{"formula": "Zr2SrBaO6", "sg": "Amm2, No. 38", "xc": "PBEsol", "average volume per atom [Å³ per atom]": 14.4}
{"formula": "ZnK4P2", "sg": "R-3m, No. 166", "case": "+3% isotropic strain within the (0001) plane", "xc": "PET-OMat-S (machine-learned potential)", "average volume per atom [Å³ per atom]": 36.7, "observed": "unstrained ZnK4P2 (R-3m): volume = 34.53 Å³/atom (diffraction)"}
{"formula": "MnFe3Ni12", "sg": "P4/mmm", "case": "+0.8% biaxial strain in the (001) plane", "xc": "PBEsol", "average volume per atom [Å³ per atom]": 10.7}
{"formula": "CuSnO2", "sg": "P4mm, No. 99", "xc": "PBE+D3(BJ)", "average volume per atom [Å³ per atom]": 15.1}
{"formula": "Pb5C3Ge2", "sg": "I-4m2, No. 119", "case": "at a pressure of 3 GPa", "xc": "LDA", "average volume per atom [Å³ per atom]": 22.0}
{"formula": "TiZrHf2O8", "sg": "Pm, No. 6", "case": "+4.5% isotropic strain within the (010) plane", "xc": "PBEsol", "average volume per atom [Å³ per atom]": 11.7}
{"formula": "AlGaIn2Se6", "sg": "P-6m2, No. 187", "xc": "SevenNet-0+D3(BJ) (machine-learned potential)", "average volume per atom [Å³ per atom]": 24.5}
{"formula": "Sn8CuAu", "sg": "C222, No. 21", "xc": "PBE", "average volume per atom [Å³ per atom]": 25.4}
{"formula": "HoPtBi", "sg": "P42/mmc", "xc": "PBEsol", "average volume per atom [Å³ per atom]": 25.5}
{"formula": "Mo4SSe5Te2", "sg": "Pm, No. 6", "case": "uniaxial [010] strain of -1.5%", "xc": "PET-OMAD-S+D3(BJ) (machine-learned potential)", "average volume per atom [Å³ per atom]": 19.2}
{"formula": "Cu2InGaS4", "sg": "I-4", "xc": "PBEsol", "average volume per atom [Å³ per atom]": 19.7}
{"formula": "Ti3C2Si MAX phase", "xc": "PET-OMat-S (machine-learned potential)", "average volume per atom [Å³ per atom]": 12.1, "observed": "volume = 11.89 Å³/atom (diffraction)"}
{"formula": "In2Ba2O5", "sg": "Ima2, No. 46", "xc": "PBE", "average volume per atom [Å³ per atom]": 17.6, "observed": "volume = 16.97 Å³/atom (diffraction)"}
{"formula": "Hf2ZrTi2N5", "sg": "Imm2", "case": "+0.8% biaxial strain in the (100) plane", "xc": "MACE-MPA-0 (machine-learned potential)", "average volume per atom [Å³ per atom]": 11.2}
{"formula": "GaAlP2", "sg": "P-4m2", "xc": "PET-MAD-S 1.6+D3(BJ) (machine-learned potential)", "average volume per atom [Å³ per atom]": 20.1}
{"formula": "In3AsSb2", "sg": "Imm2", "case": "+0.75% uniaxial strain along [100]", "xc": "PBE", "average volume per atom [Å³ per atom]": 34.2}
{"formula": "PbCdAs2", "sg": "P-4m2, No. 115", "case": "at a pressure of 8 GPa", "xc": "PET-MAD-S 1.6 (machine-learned potential)", "average volume per atom [Å³ per atom]": 26.5}
{"formula": "GeBi2Te4", "sg": "I-4m2, No. 119", "xc": "PET-MAD-S 1.6 (machine-learned potential)", "average volume per atom [Å³ per atom]": 33.7, "observed": "GeBi2Te4 (R-3m): volume = 29.61 Å³/atom (diffraction)"}
{"formula": "FeMnBa2O6", "sg": "P4/mmm, No. 123", "xc": "PET-OMat-S (machine-learned potential)", "average volume per atom [Å³ per atom]": 13.0}
{"formula": "ordered KCl0.8I0.2", "sg": "R-3m, No. 166", "case": "at a pressure of 1 GPa", "xc": "PBEsol", "average volume per atom [Å³ per atom]": 31.1}
{"formula": "Bi2O2Se", "sg": "I4/mmm, No. 139", "xc": "PBE+D3(BJ)", "average volume per atom [Å³ per atom]": 18.4, "observed": "volume = 18.49 Å³/atom (diffraction)"}
{"formula": "orthorhombic SiSe2", "xc": "LDA", "remark": "doubtful: it relaxed to a cell whose proportions differ from the given one's by over 8%", "average volume per atom [Å³ per atom]": 25.4, "observed": "volume = 28.28 Å³/atom (diffraction)"}
{"formula": "Ba2CoSe2O6Cl2", "sg": "Pnnm", "xc": "PBEsol", "average volume per atom [Å³ per atom]": 17.4, "observed": "volume = 17.72 Å³/atom (293 K, diffraction)"}
{"formula": "SnCdCu2O4", "sg": "C2/m, No. 12", "case": "+1% isotropic strain within the (001) plane", "xc": "PBEsol", "average volume per atom [Å³ per atom]": 14.0}
{"formula": "In", "sg": "Fm-3m", "xc": "PBE", "average volume per atom [Å³ per atom]": 27.4, "observed": "In (I4/mmm): volume = 26.02 Å³/atom (diffraction)"}
{"formula": "α-PbO2-type SnO2", "sg": "Pbcn, No. 60", "case": "at a pressure of 8 GPa", "xc": "PET-OMAD-S (machine-learned potential)", "average volume per atom [Å³ per atom]": 11.4, "observed": "SnO2 (P42/mnm) at ambient pressure: volume = 11.92 Å³/atom (diffraction)"}
{"formula": "TaNbCN", "sg": "Pm", "xc": "LDA", "average volume per atom [Å³ per atom]": 13.1}
{"formula": "SnTiSr2O6", "sg": "P4/mmm, No. 123", "xc": "r2SCAN", "average volume per atom [Å³ per atom]": 12.7}
{"formula": "TiSc2BaO6", "sg": "R32, No. 155", "xc": "MACE-MPA-0+D3(BJ) (machine-learned potential)", "average volume per atom [Å³ per atom]": 13.3}
{"formula": "TaSi3C4", "sg": "Pm", "case": "at 3 GPa", "xc": "PET-MAD-S 1.6 (machine-learned potential)", "average volume per atom [Å³ per atom]": 11.9}
{"formula": "Sn4In2CuAu", "sg": "P-3m1, No. 164", "case": "-1.6% isotropic strain within the (10-10) plane", "xc": "PET-OMat-S (machine-learned potential)", "average volume per atom [Å³ per atom]": 26.1}
{"formula": "Hg2SSe", "sg": "P3m1", "xc": "optB88-vdW", "average volume per atom [Å³ per atom]": 28.7}